Simulation summary

- rock-salt AgCl (Fm-3m): GGA-PBEsol cell volume per atom 20.2 A^3/atom; vs expt.: volume 21.33 Å³/atom (diffraction)
- ω-Hf: r²SCAN cell volume per atom 22.1 A^3/atom; vs expt.: Hf (P63/mmc): volume 22.38 Å³/atom (diffraction)
- CaSr3O4 (Pm-3m): PET-OMat-S (machine-learned potential) cell volume per atom 16.8 A^3/atom
- GaInN2 (R-3m), in the ScGaN2 lattice: r²SCAN theoretical minimum direct band gap 1.406 eV; vs expt.: In0.5Ga0.5N (alloy, wurtzite, P63mc): band gap 1.75 eV (film, 295 K, optical absorption)
- AlPt (I4_1/amd), in the PtCu lattice: GGA-PBEsol basal-plane ρλ 11.48 10⁻¹⁶ Ω m², ρλ product along [001] 13.54 10⁻¹⁶ Ω m²
- Al2RhCu (P4/mmm): MACE-MPA-0 (machine-learned potential) G_VRH 61.81 GPa, Young's modulus (Voigt–Reuss–Hill average) 165.5 GPa, elastic stiffness c11 288.6 GPa, elastic stiffness c12 81.17 GPa, elastic stiffness c13 143.7 GPa, elastic stiffness c33 226.5 GPa
- TaNbN2 (Pmm2): r2SCAN+SOC cell volume per atom 10.8 A^3/atom
- hexagonal close-packed Mg, at 2 GPa: LAK average electron speed at the Fermi level 10.43 10⁵ m/s